Crystal  Symmetry  System  Functional  Remark  Result  observed
Ga6P2AsSb3  Pm  neutral Ga-on-P antisite (site 1 of 2), 24-atom cell, from the pure elements  DFT-r2SCAN  doubtful: it includes the strain energy of another functional's geometry  formation enthalpy 1.55 eV  -
greenockite (CdS)  -  -  MACE-MPA-0 (machine-learned potential)  -  V/N 26.3 A^3/atom  volume 25.12 Å³/atom (diffraction)
ordered Sn0.2Si0.8C  #160  -  HSEsol  -  calculated widest band gap in the vicinity of the Fermi level 1.836 eV; calculated HOMO-LUMO gap 1.836 eV  -
hafnium tungsten oxide (HfWO4)  #4  (100) face, 9.9 Å film  DFT-PBE  -  CBM depth below vacuum 4.27 eV  -
magnesium zinc oxide (MgZn5O6)  #156  neutral Zn(i) center, 36-atom cell, from the pure elements  MACE-MPA-0 (machine-learned potential)  -  formation enthalpy 3.26 eV  -
ordered GaSe0.25S0.75  #8  nanosheet, 2 layers  r2SCAN+D3(BJ)  doubtful  hole conductivity effective mass (directional harmonic mean) 4.334 m_e  -
C2Ge2Si  #8  -  DFT-PBE  doubtful: the cell and its end members may not have kept one structure  formation energy referenced to the Cm phases of Si3C2 and Ge3C2 97.64 meV per atom  -
Cu2IN2Sc (11-20) surface  #187  8.1 Å film  DFT-PBEsol  -  vacuum work function 4.41 eV  -
NbWSe4  P-6m2  neutral Nb vacancy, 24-atom cell, from the pure elements  rev-vdW-DF2  -  formation enthalpy 4.08 eV  -
Cu-Zn compound Cu3Zn  #47  (110) face, 4.2 Å film  DFT-PBE  doubtful  D(E) averaged from about 0.2 eV below to about 0.2 eV above EF 0.406 states/eV per atom  -
ordered Sc0.5Al0.5N  #12  S(N) center (next to 3 Al and 3 Sc), 1 in 24  DFT-PBEsol  -  substitution energy 2.16 eV  -
L10 NiFe  P4/mmm  (101) surface, 16.5 Å film  DFT-PBE  -  D(E) averaged from about 0.2 eV below to about 0.2 eV above EF 0.779 states/eV per atom; spin polarization near EF -57.45 %; maximum local spin moment 2.810 μ_B  -
ordered GeS0.25Te0.75  #6  In(Ge) center (site 3 of 4), under +4.5% of biaxial strain in the (010) plane ({11-20} on the underlying hexagonal axes), 12.5% In  DFT (LDA)  -  calculated HOMO-LUMO gap 0.000 eV  -
orthorhombic CMo2 (001) surface  -  7.8 Å film  revPBE  -  D(E) averaged from about 0.2 eV below to about 0.2 eV above EF 0.782 states/eV per atom  -
ordered TaAs0.5P0.5 (010) surface  #44  8.5 Å film  DFT-PBE  -  D(E) averaged from about 0.2 eV below to about 0.2 eV above EF 0.652 states/eV per atom  -
β-N4Si3 (0001) surface  #176  4.4 Å film  HSE06@PBE  -  ionization potential (IP) 6.74 eV  -
ordered Sr0.5Ca0.5F2  #123  -  DFT-PBEsol  -  C44 29.70 GPa  -
L10 NiPt  #123  -  WC  -  calculated bandgap energy 0.00 eV  Pt0.5Ni0.5 (alloy, disordered fcc, Fm-3m): band gap 0 eV (a metal, no gap)
ordered Cd0.5Zn0.5Se (11-20) surface  #156  8.4 Å film  PBE+D3(BJ)  -  ionization potential (IP) 5.87 eV  -
yttrium niobium oxide (YNbO4)  #13  (001) face, 10.6 Å film  MACE-MPA-0 (machine-learned potential)  -  surface energy 0.83 J/m2  -
cubic NSc (001) surface  -  13.6 Å film  DFT-PBE  -  average nearest-neighbour interatomic distance 2.216 Å; slab thickness between the outermost nuclei 11.20 Å; minimum distance between any two atoms 2.184 Å  -
platinum germanide (PtGe2)  #58  (010) face, 9.3 Å film  DFT-PBE  -  D(E) averaged from about 0.2 eV below to about 0.2 eV above EF 0.600 states/eV per atom  -
Ir-Cu-Al compound IrCuAl4  #97  neutral Ir(Cu) center, 24-atom cell, from the pure elements  PET-OMat-S (machine-learned potential)  -  formation enthalpy -0.88 eV  -
ordered Ga0.2Al0.8As0.4P0.6  #1  -  PBE+D3(BJ)  doubtful: it includes the strain energy of another functional's geometry  formation energy referenced to the I-4 phases of GaAl4As5 and GaAl4P5 5.404 meV per atom  -